Computed values

1. CuLaS2 (space group P3m1): PBEsol net magnetic moment μ 0.00 μB per atom
2. KIO2F2 (space group Pca21): r2SCAN+rVV10 (remark: without LO-TO splitting) ω_max(Γ) 848 cm⁻¹
3. Li4CN2F2 (space group C2/m): HSE06 computed minimum direct energy gap 5.76 eV, density ρ 1.87 g/cc, signed distance to the hull of all other phases (positive above) 35 meV/atom
4. Lu2KTe6 (space group P4mm): r2SCAN+rVV10 spectral bandwidth of optical hyperbolicity 1.90 eV, chroma C* 29, L* 71, CIE a* 15, CIE 1976 colour parameter b* 25, minimum principal-axis plasma energy ħω_p,min 0.06 eV
5. YCoGa5 (space group P4/mmm): r2SCAN density ρ 6.96 g/cc, signed distance to the hull of all other phases (positive above) -1 meV/atom, atomization energy per atom 3.74 eV atom⁻¹, DOS(EF) 0.26 per eV per atom
6. SrRaSb (space group Pnma): r2SCAN+rVV10 density ρ 5.79 g/cc, signed distance to the hull of all other phases (positive above) 68 meV/atom, atomization energy per atom 3.12 eV atom⁻¹, DOS(EF) 0.17 per eV per atom
7. Re2B3 (space group R-3m): r2SCAN density ρ 13.95 g/cc, signed distance to the hull of all other phases (positive above) 146 meV/atom, atomization energy per atom 7.01 eV atom⁻¹, DOS(EF) 0.38 per eV per atom
8. ZnLi2Se2 (space group R3m): r2SCAN density ρ 3.89 g/cc, signed distance to the hull of all other phases (positive above) 18 meV/atom, atomization energy per atom 3.12 eV atom⁻¹
9. Co2Nb3B6 (space group C2/m): a learned potential, Reuss's bound at 300 K, on a structure that the potential relaxed and DFT didn't MLIP-predicted bulk modulus (Reuss average) at room temperature 274.2 GPa
10. YBaTe2 (space group R-3m): r2SCAN+rVV10, from the optical spectrum ωp,intra 3.83 eV
11. B2 GaRh (space group Pm-3m): phonons alone in r2SCAN, at 300 K electron MFP at room temperature from r²SCAN 13.6 nm
12. CaSO4 (space group I41/amd): r2SCAN (remark: without LO-TO splitting) ω_max(Γ) 1148 cm⁻¹ [experimental value: CaSO4 (Cmcm): highest zone-centre phonon = 1160 cm⁻¹ (Raman)]